compound	symmetry	case	method	remark	ionization potential [eV]	expt.
HfSn<sub>2</sub>Se<sub>6</sub>	R-3	atomically thin sheet, 2-layer	HISS	doubtful: this k-mesh is coarse for a metal	7.04	-
(100)-oriented Ge surface	P4<sub>3</sub>2<sub>1</sub>2	slab thickness 8.9 Å, H-passivated	PBEsol	-	4.93	-
CaOCl	-	neutral O vacancy (V<sub>O</sub>) in a sheet, periodic cell with 24 atoms	MS0	-	7.68	-
(100)-oriented Cu<sub>2</sub>GeS<sub>3</sub> surface	Imm2	7.5 Å thin film	r2SCAN	-	5.30	-
(100)-oriented KNa<sub>2</sub>P surface	Pmmn	19.6 Å thin film	TASK	-	2.83	-
(11-20)-oriented AgF<sub>2</sub>H surface	R-3m	5.5 Å thin film	PBEsol	-	5.91	-
Sb4S2SeTe3	Cm	sheet, 2 layers	rVV10	doubtful	6.07	-
KLiCu2Cl4	I222	(001) surface, 4.0 Å film	LDA	-	5.87	-
ZrTiSnS<sub>6</sub>	-	Br dopant on a S site (Br<sub>S</sub>) (site 1 of 2) in a sheet, 1 out of 24	HSE06	-	5.97	-
SnGe4Si	Cm	(010) surface, 6.1 Å film, hydrogen-capped	GAM	-	4.55	-
(110)-oriented Fr<sub>4</sub>HfTe<sub>4</sub> surface	I-42m	21.9 Å thin film	r2SCAN	-	4.04	-
(001)-oriented AgPbAsS<sub>3</sub> surface	P2<sub>1</sub>/c	3.6 Å thin film	r2SCAN	-	5.27	-
RaO	P63/mmc	(11-20) surface, 11.6 Å film	HSE06	-	2.66	-
(001)-oriented ordered Hf<sub>0.5</sub>Ti<sub>0.5</sub>SiO<sub>4</sub> surface	Immm	9.6 Å thin film	TASK	-	7.12	-
GeSe	R-3m	atomically thin sheet, 4-layer	r²SCAN+rVV10	-	4.49	GeSe (orthorhombic (GeS-type, Pnma)): ionisation energy = 5.47 eV (photoemission)
(010)-oriented Cu<sub>2</sub>SnTe<sub>3</sub> surface	Imm2	6.4 Å thin film	WC	-	4.62	-
(100)-oriented BaCaCdPAs surface	Cmc2<sub>1</sub>	6.5 Å thin film	r2SCAN	-	3.70	-
(100)-oriented Ba<sub>2</sub>TeH<sub>2</sub> surface	I4/mmm	13.0 Å thin film	HISS+SOC	-	2.75	-
(110)-oriented chalcopyrite CuBSe<sub>2</sub> surface	I-42d	5.6 Å thin film	PBEsol	-	5.45	-
(100)-oriented ordered In<sub>0.4</sub>Ga<sub>0.4</sub>Al<sub>0.2</sub>N surface	C2	7.4 Å thin film	PBEsol	-	4.26	-
(010)-oriented K<sub>2</sub>AgVS<sub>4</sub> surface	Fddd	9.6 Å thin film	HISS	-	5.68	-
(11-20)-oriented ordered BaS<sub>0.25</sub>Se<sub>0.75</sub> surface	R-3m	11.5 Å thin film	HSE06	-	4.27	-
SrMn2F6	P-31m	(10-11) surface, 10.5 Å film	r²SCAN+rVV10	-	5.07	-
(110)-oriented BeCdO<sub>2</sub> surface	I-42d	4.9 Å thin film	r²SCAN+rVV10	-	5.89	-